## HgF2 (Fm-3m)
DFT-r2SCAN results
magnetic moment: 0.0 μ_B/atom

## Be4BC (P4/mmm)
DFT-PBEsol results
electron-phonon-coupling-weighted log-average phonon energy: 55.8 meV
clean-limit London penetration depth: 38 nm
clean-limit coherence length: 1168 nm
twice the first moment of the Eliashberg function α²F(ω): 1588 meV²

## Bi$_{2}$MnCa (No. 129)
r²SCAN+rVV10 results
maximum magnetic moment on an individual atom: 4.24 μB
μ$_{0M}$: 0.00 T
abs((N_↑ − N_↓)/(N_↑ + N_↓)) at E$_{F}$: 0.00 %
energy of the lowest non-ferromagnetic order relative to the ferromagnetic state: -262 meV per magnetic atom
expt.: ordered moment 3.68 μB (single crystal, for Mn, 50 K, single-crystal neutron diffraction)

## NiO2 (Pnnm)
DFT-r2SCAN results
atomic volume: 9 Å3/atom

## Zr(SeO3)2 (P21/c)
r²SCAN+rVV10 results
shear elastic modulus: 19 GPa
elastic modulus (E): 50 GPa

## Ir$_{3}$Ru$_{2}$Mg (No. 123)
DFT-r2SCAN results
D$_{calc}$: 15.52 g/cm^3
formation energy ΔE$_{cp}$ relative to the most competing phases: 69 meV per atom
cohesive energy (E$_{coh}$): 6.08 eV atom⁻¹
DOS at E$_{F}$: 0.68 per eV per atom

## Nb$_{2}$PbO$_{6}$ (No. 60)
HSE06, of the electrons alone, at long wavelengths results
index of refraction: 2.215
birefringence Δn: 0.153
expt.: Nb2PbO6 (phase not stated): refractive index 2.4 (at 671 nm, least principal value)

## RuTcY (No. 63), (001) surface plane
DFT-r2SCAN results
surface energy: 1.9 J/m2

## Zr$_{14}$Al$_{3}$Ca$_{2}$N$_{19}$ (No. 156)
DFT-r2SCAN results
formation energy: -1.8 eV atom⁻¹

## Ge$_{4}$Si$_{5}$O$_{18}$ (No. 5)
DFT-r2SCAN results
elastic modulus (E): 83 GPa

## ZrRbCsTe$_{3}$ (No. 14), (20-1) surface plane
DFT-r2SCAN results
remark: perhaps lowered by a distortion
surface energy: 0.2 J/m2

## TaC (No. 194), (10-12) surface plane
DFT-r2SCAN results
vacuum work function: 3.7 eV
expt.: TaC (Fm-3m): work function 3.8 eV

## MnHfSi2Se6 (R3), temperature: 300
Boltzmann equation in r²SCAN+rVV10 results
remark: without scattering by spins
isotropic average of the lattice thermal conductivity tensor at 300 K (Boltzmann transport, r2SCAN meta-GGA): 3.02 W/m-K
lattice thermal conductivity along the least conductive direction at 300 K (dispersion-corrected r2SCAN): 1.16 W/m-K
κ$_{L}$ anisotropy (max/min) at 300 K from the r²SCAN phonon BTE: 3.40

## CrBS$_{3}$ (No. 167)
DFT-HSE06 results
calculated E$_{gap}$: 1.2 eV

## Nb$_{4}$Zr$_{4}$AgBa$_{4}$K$_{3}$O$_{24}$ (No. 215)
DFT-HSE06 results
calculated E$_{gap}$: 3.7 eV

## TaY$_{2}$C$_{2}$ (No. 164), (10-13) surface plane
r²SCAN+D4 results
vacuum work function: 2.8 eV

## Al$_{10}$Ag$_{3}$Na$_{4}$Si$_{4}$ (No. 139)
DFT-r2SCAN results
formation energy: -0.1 eV atom⁻¹

## WLiN$_{2}$ (No. 194)
DFT-r2SCAN results
remark: the magnetic order is undecided
maximum magnetic moment on an individual atom: 0.16 μB
μ$_{0M}$: 0.15 T
abs((N_↑ − N_↓)/(N_↑ + N_↓)) at E$_{F}$: 51 %

## Ga$_{2}$In$_{2}$Tl$_{2}$Te$_{9}$ (No. 81)
r²SCAN+rVV10 results
K$_{0}$: 25 GPa

## In$_{4}$AgLi$_{3}$Se$_{4}$S$_{4}$ (No. 160)
r²SCAN+rVV10 results
shear elastic modulus: 35 GPa
elastic modulus (E): 88 GPa

## TeSe$_{5}$ (No. 1), (1-10) surface plane
r²SCAN+rVV10 results
surface energy: 0.2 J/m2

## MgBe2As2 (P-3m1)
HSEsol results
calculated E$_{gap}$: 0.9 eV

## Nb$_{3}$TiHf$_{2}$O$_{9}$N$_{3}$ (No. 4)
DFT-HSE06 results
static dielectric constant: 31

## tetragonal LiBO$_{2}$
r²SCAN, harmonic results
lowest zone-centre optical mode frequency calculated with r2SCAN (negative if imaginary): 307 cm⁻¹
highest Γ-point phonon frequency without LO-TO splitting (r2SCAN): 969 cm⁻¹
lowest wavenumber of the cell-doubling phonons calculated with r2SCAN (negative if imaginary): 158 cm⁻¹
frequency of the most unstable phonon mode from r2SCAN (negative, or 0 if all modes are stable): 0 cm⁻¹
upper limit of the r2SCAN phonon spectrum: 1211 cm⁻¹
centre of gravity of the r²SCAN vibrational density of states: 613 cm⁻¹